compound & symmetry & case & theory & remark & result & measured \\
\hline
Cu6SnWSe8 & F-43m & - & HSE06 & - & calculated band-gap energy 1.23 eV & - \\
RuAl$_{3}$ & Pm$\bar{3}$n & - & LDA & - & frequency of the lowest Γ-point optical mode (negative values denote imaginary frequencies) 138.7 cm-1 & - \\
Sc$_{3}$Ag$_{2}$Zn$_{3}$ & P$\bar{6}$2m & - & PET-OMAD-S (machine-learned potential) & - & formation enthalpy -0.22 eV/atom & - \\
ordered Sc$_{0.5}$In$_{0.25}$Al$_{0.25}$N & R$\bar{3}$m & - & r2SCAN & - & calculated band-gap energy 1.78 eV & - \\
Hf2TiSb & P4/mmm & - & r2SCAN & - & free-carrier plasma energy in the c direction 4.362 eV; direction-averaged ρλ 16.49 10⁻¹⁶ Ω m²; product of resistivity and electron mean free path in the ab plane 19.89 10⁻¹⁶ Ω m²; (ρλ)_c 12.29 10⁻¹⁶ Ω m² & - \\
RbAu3Te2 & P-3m1 & - & optPBE-vdW & doubtful: it relaxed to a cell whose proportions differ from the given one's by over 8% & Debye temperature (elastic) 81.18 K & - \\
chalcopyrite ZnGeAs2 & I-42d & +3.6% biaxial strain in the (001) plane & LDA & - & atomic volume 23.1 Å³ per atom & unstrained ZnGeAs2 (I-42d): volume 22.40 Å³/atom (diffraction) \\
NbSe$_{2}$Cl$_{2}$ & C2/m & - & r2SCAN+D3(BJ) & - & frequency of the lowest Γ-point optical mode (negative values denote imaginary frequencies) 72.53 cm-1 & - \\
ScNi5 & F-43m & - & PBEsol & - & D(E) averaged from about 0.2 eV below to about 0.2 eV above E$_{F}$ 1.427 states/eV per atom & - \\
ordered MgGe$_{0.5}$Si$_{0.5}$P$_{2}$ & I$\bar{4}$ & - & PET-OMat-S (machine-learned potential) & - & formation enthalpy -0.38 eV/atom & - \\
Mg$_{2}$GeO$_{4}$ & Fddd & - & PBEsol & - & bulk elastic modulus 116 GPa & Mg2GeO4 (Pnma): bulk modulus 124.6 GPa (powder, synchrotron XRD in a diamond-anvil cell) \\
BaSbO3 & R-3 & -2.25% biaxial strain in the (11-20) plane & HISS+SOC & - & frequency of the lowest Γ-point optical mode (negative values denote imaginary frequencies) 60.26 cm-1 & - \\